Computed values

Compound & Space group & Case & Functional & Remark & Calculated electronic band gap [eV] & measured \\
\hline
Pd$_3$NiTe$_4$ (palladium nickel telluride) & R3m, No. 160 & - & rev-vdW-DF2 & - & 0.00 & - \\
cubic Li$_2$S & - & +2% biaxial strain in the (001) plane, other dimensions held & PBEsol & - & 3.14 & - \\
Ba2AlNbO6 & P4/mmm & - & HSEsol & - & 1.59 & - \\
ordered In$_{0.25}$Ga$_{0.25}$Al$_{0.5}$N & Pm & - & GW (G₀W₀@PBEsol) & - & 2.79 & - \\
Sc2Nb2AuCu & Cm & +1.5% biaxial strain in the (001) plane, other dimensions held & PBEsol & - & 0.00 & - \\
Bi2FeAlO6 & R3 & +3% biaxial strain in the (0001) plane, other dimensions held & PBEsol0 & not the ground state & 3.81 & - \\
BaSrZr2O6 & Pmm2 & +1.5% biaxial strain in the (001) plane & GW (G₀W₀@PBE) & - & 4.53 & - \\
tetragonal ZrO$_2$ & - & -0.75% uniaxial strain along [110] & HSE06@PBE & - & 6.10 & unstrained ZrO2 (tetragonal, P42/nmc): band gap = 5.8 eV \\
ordered Sn$_{0.125}$Si$_{0.875}$C & Cm, No. 8 & +4.5% shear strain between [001] and [010] & HSE06@PBE & - & 2.22 & - \\
ScInO3 & R3c & on the lattice of InGaO3 & PBEsol & - & 3.33 & - \\
Cd3SSeTe & P3m1 & - & r²SCAN & - & 0.45 & - \\
ordered GaSe$_{0.25}$S$_{0.75}$ & P3m1, No. 156 & -0.8% biaxial strain in the (0001) plane & PBE0@PBE & - & 2.85 & - \\
MoWO$_5$ (molybdenum tungsten oxide) & Pmc2$_1$, No. 26 & - & HSEsol & - & 0.00 & - \\
Zr3HfO8 & P4/mmm & - & GW (G₀W₀@PBE) & - & 4.78 & - \\
Mg$_5$ZnO$_6$ (magnesium zinc oxide) & C2/m, No. 12 & +2% biaxial strain in the (001) plane, other dimensions held & AM05 & - & 3.18 & - \\
Ni4SiGe3 & Pm & +3.6% shear strain between [001] and [010] & r²SCAN & - & 0.00 & - \\
SiCO$_4$ & C222$_1$, No. 20 & at 5 GPa & PBE0@PBE & - & 9.37 & - \\
WPBr & P-6m2, No. 187 & - & PBE+D3(BJ) & - & 0.00 & - \\
LiAlO$_2$ (lithium aluminum oxide) & R-3m, No. 166 & - & PBE+U & - & 4.18 & - \\
ordered Sc$_{0.5}$In$_{0.5}$N & P3m1, No. 156 & - & HSEsol & - & 2.43 & - \\
VHfS$_2$Se$_2$ & - & nanosheet, +1.5% biaxial strain in its plane & LDA & - & 0.00 & - \\
ordered Sn$_{0.125}$Ge$_{0.875}$ & I-42m, No. 121 & - & GFN1-xTB (tight binding) & - & 0.00 & Sn0.125Ge0.875 (alloy, Fd-3m): band gap = 0.44 eV (film, 295 K, micro-photoluminescence peak of the direct band-edge emission) \\
LiCrPBr & P3m1, No. 156 & - & HSE06 & - & 1.37 & - \\
Fe$_2$Si$_3$ (iron silicide) & P-4c2, No. 116 & +1.5% uniaxial strain along [100] & rev-vdW-DF2 & - & 0.19 & - \\
Rb4PCl & P-6m2 & - & PBE+D3(BJ) & doubtful: the gap is so narrow that the bands may be crossed or inverted & 0.09 & - \\
Cu$_5$FeSe$_6$ (copper iron selenide) & P3m1, No. 156 & +3% biaxial strain in the (0001) plane, other dimensions held & PBEsol & - & 0.00 & - \\
MgSn$_2$O$_3$ (magnesium tin oxide) & P4/nmm, No. 129 & - & LDA & - & 0.96 & - \\
tetragonal SrZrO$_3$ & - & -1.6% uniaxial strain along [001] & HSE06@PBE & - & 5.53 & - \\
CaB2I8 & P-3m1 & - & PBEsol+D3(BJ) & - & 1.26 & - \\
HfZr2Ta5Si4 & Cmm2 & - & r²SCAN & - & 0.00 & - \\
PtAl3 & C2/m & - & PBEsol & - & 0.00 & - \\
ordered In$_{0.5}$Al$_{0.5}$N & P3m1, No. 156 & +1.5% uniaxial strain along [1-100] & HSE06@PBE & - & 2.04 & In0.5Al0.5N (alloy, wurtzite, P63mc): optical gap = 2.56 eV (film, sputtered on sapphire, degenerate n-type 10^20-10^21 cm-3, Burstein-Moss shifted) \\